Ru2SiO7 (P2221) / r²SCAN+rVV10 / largest atom-resolved magnetic moment: 1.15 Bohr magnetons / volume magnetization μ0M: 0.00 T / unsigned degree of spin polarisation at EF: 0.00 %
Sc2Co2In (P4/mbm) / r²SCAN (remark: the magnetic order is undecided) / largest atom-resolved magnetic moment: 1.45 Bohr magnetons / volume magnetization μ0M: 0.25 T / unsigned degree of spin polarisation at EF: 41 % / lowest energy among non-FM spin configurations, referenced to FM: 4 meV per magnetic atom
Y2TiAl (P1) / r²SCAN (remark: the magnetic order is undecided) / largest atom-resolved magnetic moment: 1.01 Bohr magnetons / volume magnetization μ0M: 0.00 T / unsigned degree of spin polarisation at EF: 2 %
Fe4Ru7PdSn4 (P-43m) / r²SCAN / largest atom-resolved magnetic moment: 3.38 Bohr magnetons / volume magnetization μ0M: 0.89 T / unsigned degree of spin polarisation at EF: 33 % / lowest energy among non-FM spin configurations, referenced to FM: 199 meV per magnetic atom
CrNb11O12 (I4/mmm) / r²SCAN / largest atom-resolved magnetic moment: 2.13 Bohr magnetons / volume magnetization μ0M: 0.00 T / unsigned degree of spin polarisation at EF: 0.00 %
Lu2MnO3(CN2) (P-6m2) / r²SCAN+rVV10 / largest atom-resolved magnetic moment: 3.96 Bohr magnetons / volume magnetization μ0M: 0.00 T / lowest energy among non-FM spin configurations, referenced to FM: -100 meV per magnetic atom
CaPt3P2F2 (Pc) / r²SCAN (remark: the magnetic order is undecided) / largest atom-resolved magnetic moment: 0.07 Bohr magnetons / volume magnetization μ0M: 0.01 T / unsigned degree of spin polarisation at EF: 0.00 % / lowest energy among non-FM spin configurations, referenced to FM: 0.0 meV per magnetic atom
PbFe2O4 (Ama2) / HSE06 / largest atom-resolved magnetic moment: 3.70 Bohr magnetons / volume magnetization μ0M: 0.00 T
Co6InN3 (P-4m2) / r²SCAN (remark: the magnetic order is undecided) / largest atom-resolved magnetic moment: 2.11 Bohr magnetons / volume magnetization μ0M: 0.00 T / unsigned degree of spin polarisation at EF: 0.00 % / lowest energy among non-FM spin configurations, referenced to FM: -2 meV per magnetic atom
Cu3TiO4 (C2/m) / r²SCAN+U / largest atom-resolved magnetic moment: 0.68 Bohr magnetons / volume magnetization μ0M: 0.00 T / lowest energy among non-FM spin configurations, referenced to FM: -2 meV per magnetic atom
Bi2CuCoO6 (I4/m) / r²SCAN+U+rVV10 / largest atom-resolved magnetic moment: 2.78 Bohr magnetons / volume magnetization μ0M: 0.21 T / lowest energy among non-FM spin configurations, referenced to FM: 83 meV per magnetic atom
1T-chromium ditelluride / r²SCAN+rVV10 (remark: the magnetic order is undecided) / largest atom-resolved magnetic moment: 2.96 Bohr magnetons / volume magnetization μ0M: 0.38 T / unsigned degree of spin polarisation at EF: 29 % / lowest energy among non-FM spin configurations, referenced to FM: 2.4 meV per magnetic atom; vs experiment: saturation moment per atom 0.5667 μB